Simulation summary

r2SCAN meta-GGA predicts that PtGeTe (Pmn21) (remark: doubtful) has an electron-phonon coupling constant λ of 0.079 and an electrons' mean free path at 300 K of 37.56 nm.
r2SCAN meta-GGA predicts that cadmium diarsenide (I4122) (under uniaxial strain of -2.4% in the [110] direction) has a calculated smallest direct gap of 1.117 eV.
r2SCAN meta-GGA predicts that Al2SSi (I-42d) (under uniaxial strain of +2% in the [100] direction) has a lattice constant c of 11.20 Å, a density of 2.182 g/cm³, a mean distance to the nearest neighbour of 2.409 Å, a shortest distance from S to its first shell of neighbours of 2.421 Å, a longest distance from S to its first shell of neighbours of 2.432 Å and a mean transverse strain of -0.680 %.
Experiment gives AgAlO2 (R-3m) a band gap of 3.2 eV (3-layer polytype, powder, diffuse reflectance). DD-r²SCANH gives delafossite AgAlO2 (R-3m) a calculated band gap of 3.16 eV.
HSE06 hybrid DFT predicts that KGaS2 (I4/mcm) (remark: without LO-TO splitting) has a highest zone-center phonon frequency of 386 cm⁻¹.
DFT (PBEsol) gives KLi3AgNBr2 (R3m) a formation energy of -0.84 eV per atom.
r2SCAN meta-GGA gives cubic Ba2BiO6Ta (Fm-3m) (remark: without LO-TO splitting) a highest zone-center phonon frequency of 809 cm⁻¹.
TASK gives Au2GeS2Se2Sr (C2) a hole mass (harmonic mean over directions) of 0.723 m_e.
r2SCAN meta-GGA predicts that CrB-type AlZr (Cmcm) has a volume of 19.6 Å³ per atom.
PET-OMat-S (machine-learned potential) predicts that lithium orthoarsenate (I-42m) has an elastic constant C44 of 59.67 GPa, a Poisson's ratio (Hill average) of 0.235, a longitudinal speed of sound in a polycrystal of 6.351 km/s, a transverse speed of sound in a polycrystal of 3.739 km/s and an elastic Debye temperature of 557.7 K.
DFT (PBEsol) predicts that HfO6SbSc (P312) has a mean electron effective mass of 0.82 electron masses.
DFT (PBEsol) gives GaSnTi4 (C2/m) a bulk modulus of 127 GPa.
DFT (PBEsol) gives La2P (I41/amd) a bulk modulus of 43 GPa.
LAK gives ordered MoSi0.5Ge0.5 (Amm2) a density of states within about 0.2 eV of the Fermi level of 0.517 states/eV per atom.
DFT (PBEsol) predicts that CaGaH5 (P21) ((001) plane strained biaxially by +3%, remaining dimensions unchanged) has a lowest optical phonon at the zone centre (negative if imaginary) of 55.30 cm⁻¹.
PET-OMat-S (machine-learned potential) gives C3MoSi2 (P3m1) a bulk modulus of 205 GPa.
TASK predicts that Ba3S7Ti2 (I4/mmm) has a calculated band gap of 0.35 eV.
rVV10 gives AlSSe2TeTlZn (P1) a mean electron effective mass of 0.13 electron masses.
PET-OMAD-S (machine-learned potential) predicts that ordered Ga0.25Al0.75N (R3m) (under 12 GPa) has a mean lattice thermal conductivity at 300 K of 158.7 W/(m K), a lattice thermal conductivity across the c axis at 300 K of 202.1 W/(m K) and a mean lattice thermal conductivity at 300 K with a single isotope of each element of 166.4 W/(m K).
PET-MAD-S 1.6 (machine-learned potential) gives Na2H2S (C2/c) a bulk modulus of 29 GPa.
DFT (PBEsol) gives Ge4MoNi2Zr (P4mm) a density of states within about 0.2 eV of the Fermi level of 0.678 states/eV per atom, a spin polarisation near the Fermi level of -7.55 % and a largest spin moment on one atom of 0.101 μB.
HSE06 hybrid DFT predicts that CuMgPbPt (F-43m) has a lowest optical phonon at the zone centre (negative if imaginary) of 64.96 cm⁻¹.
HSE12s predicts that RbTlCuAuI4 (C2) (+0.5% uniaxial strain along [100]) has a volume of 42.3 Å³ per atom.
DFT (PBEsol) predicts that CaMgAgAuGa (C2221) has a volume of 20.9 Å³ per atom.